Calculated properties

* LiO3Ru [Pmmm]: PBEsol (remark: without LO-TO splitting) highest zone-center phonon frequency 829 cm-1
* Hg3MgTe5Zn [R3m], -1.2% uniaxial deformation along [11-20]: PBEsol (remark: without LO-TO splitting) highest zone-center phonon frequency 260 cm-1
* chalcopyrite CuInSe2 [I-42d]: PET-OMat-S (machine-learned potential) (remark: without LO-TO splitting) highest zone-center phonon frequency 197 cm-1; vs measured: highest zone-centre phonon 212 cm⁻¹ (unpolarised far-infrared reflectivity)
* C5Si4Sn [Imm2]: r2SCAN (remark: without LO-TO splitting) highest zone-center phonon frequency 876 cm-1
* SSeTe2Zn4 [R3m]: MACE-MPA-0 (machine-learned potential) (remark: without LO-TO splitting) highest zone-center phonon frequency 280 cm-1
* Ni2O6Y3 [I4/mmm]: r2SCAN (remark: without LO-TO splitting) highest zone-center phonon frequency 614 cm-1
* Hf2TiMnAl3 [P6mm], +2% uniaxial strain along [11-20]: MACE-MPA-0 (machine-learned potential) (remark: without LO-TO splitting) highest zone-center phonon frequency 371 cm-1
* AlSc2Zn [P4/mmm], +1% (110) biaxial strain: PET-OMAD-S (machine-learned potential) (remark: without LO-TO splitting) highest zone-center phonon frequency 271 cm-1
* Ni7Al [I4/mmm], -0.75% biaxial strain in the (100) plane: EAM (force field) (remark: without LO-TO splitting) highest zone-center phonon frequency 368 cm-1
* ScAs3Se4Te2 [Cm]: r²SCAN+D3(BJ) (remark: without LO-TO splitting) highest zone-center phonon frequency 276 cm-1
* Hf4NiAl [I422]: HSE06 (remark: without LO-TO splitting) highest zone-center phonon frequency 341 cm-1
* NbO6ScSn2 [Amm2]: PET-OMAD-S (machine-learned potential) (remark: without LO-TO splitting) highest zone-center phonon frequency 718 cm-1
* AuIn4Sb5 [Imm2], using the In4GaSb5 cell parameters: r2SCAN (remark: without LO-TO splitting) highest zone-center phonon frequency 171 cm-1
* AlAs4Ga2In [I-4]: PET-OMat-S+D3(BJ) (machine-learned potential) (remark: without LO-TO splitting) highest zone-center phonon frequency 341 cm-1
* L10 AuCu [P4/mmm]: HSE06 (remark: without LO-TO splitting) highest zone-center phonon frequency 187 cm-1
* CV2 [P-3m1], uniaxially strained by +2.4% along [11-20], zero transverse strain: PET-MAD-S 1.6 (machine-learned potential) (remark: without LO-TO splitting) highest zone-center phonon frequency 698 cm-1
* S2Se6Te2Ti5 [P3m1], +2% equibiaxial strain in (0001), other strain components zero: r²SCAN+rVV10 (remark: without LO-TO splitting) highest zone-center phonon frequency 346 cm-1
* As2F2O6Ti [P-3], using the TiP2O6F2 cell parameters: r²SCAN+D3(BJ) (remark: without LO-TO splitting) highest zone-center phonon frequency 972 cm-1
* PtMn [Pm-3m], on the lattice of NiMn: MACE-MPA-0 (machine-learned potential) (remark: without LO-TO splitting) highest zone-center phonon frequency 270 cm-1
* F6NO2Ru [Cmmm]: LDA (remark: without LO-TO splitting) highest zone-center phonon frequency 2405 cm-1
* B3N4Sc [P-4m2], using the AlB3N4 cell parameters: r2SCAN (remark: without LO-TO splitting) highest zone-center phonon frequency 1187 cm-1
* Ag5Al [P4/mmm], at a pressure of 1.5 GPa: PET-MAD-S 1.6 (machine-learned potential) (remark: without LO-TO splitting) highest zone-center phonon frequency 253 cm-1
* AuGa6La [P4/mmm]: r2SCAN (remark: without LO-TO splitting) highest zone-center phonon frequency 251 cm-1
* BPt2 [P6_3/mmc], +0.75% (0001) biaxial strain: r2SCAN (remark: without LO-TO splitting) highest zone-center phonon frequency 497 cm-1
* Cd3S2Se [P6_3mc]: PBEsol (remark: without LO-TO splitting) highest zone-center phonon frequency 290 cm-1
* AlCuTe2 [Pm]: r²SCAN+D3(BJ) (remark: without LO-TO splitting) highest zone-center phonon frequency 352 cm-1
* α-SSn [Pnma], +1% (100) biaxial strain: PBEsol (remark: doubtful: it relaxed to a cell whose proportions differ from the given one's by over 8%; without LO-TO splitting) highest zone-center phonon frequency 278 cm-1
* TiVCo2Sb2 [P-4m2]: MACE-MPA-0 (machine-learned potential) (remark: without LO-TO splitting) highest zone-center phonon frequency 260 cm-1
* ILiMn2O6 [R3]: PBEsol (remark: without LO-TO splitting) highest zone-center phonon frequency 613 cm-1
* Mg3S2Se4Zn3 [Cm], -1% uniaxial deformation along [010]: r2SCAN (remark: without LO-TO splitting) highest zone-center phonon frequency 353 cm-1
* ClF6Rb [R-3m]: r2SCAN (remark: without LO-TO splitting) highest zone-center phonon frequency 584 cm-1
* O6PbRuTe [P312], at a pressure of 10 GPa: r2SCAN (remark: without LO-TO splitting) highest zone-center phonon frequency 695 cm-1